First-principles data

r2SCAN+rVV10 run on Ba2Ga3Ge (space group Pmm2), (310) surface finished: specific surface energy = 0.90 J m⁻²
r2SCAN meta-GGA run on terbium titanium phosphide (TbTiP) (space group P4/nmm) finished: formation energy from the elements = -1.24 eV atom⁻¹
PET-MAD, by classical dynamics run on tetragonal CaWO4, element: O, temperature: 1200, vacancies: 2 finished: base-10 logarithm of the oxygen tracer diffusivity D* (or its upper bound) at 1200 K and 2% vacancies on the O sublattice, by MD using a universal MLIP = -7.47 cm²/s, log₁₀ σ_O (ionic, 1200 K, 2% of O sites vacant, universal-potential MD, value or upper limit) = -2.01 S/cm, Arrhenius barrier E_act for O diffusion at a vacancy fraction of 2% on O sites, by MD with a universal ML force field = 0.80 eV
DFT (PBEsol) run on LiIn intermetallic (space group Fd-3m) finished: atomic volume = 19.5 A^3/atom; vs lab value: volume 19.53 Å³/atom (diffraction)
r2SCANh run on barium gallium nitride (Ba3GaN3) (space group P6_3/m) finished: computed smallest valence-to-conduction band separation at the same k-point = 1.25 eV, computed band gap in the presence of spin-orbit coupling = 1.14 eV, ρ = 5.44 g/cm3, energy above the convex hull of competing phases = -2 meV per atom
DFT (PBEsol) run on yttrium magnesium sulfide (Y4MgS2) (space group Cmcm) finished: atomic volume = 24.7 A^3/atom
DFT (PBEsol) run on zirconium vanadium germanide (ZrVGe) (space group I4/mmm) finished: bulk modulus = 160 GPa
r2SCAN meta-GGA run on Ge16 O48 Pb1 Zn15 (space group R3) finished: electron effective mass in the lightest direction = 0.35 mₑ, m*_e along the heaviest axis = 0.38 mₑ, energy separation to the next conduction band at the CBM = 2.23 eV, minimum CB to CB+1 separation ΔE_min around the CBM = 1.94 eV, magnitude of the exchange splitting of the conduction band edge = 0.00 eV, minimum eigenvalue of the hole effective-mass tensor = 4.96 mₑ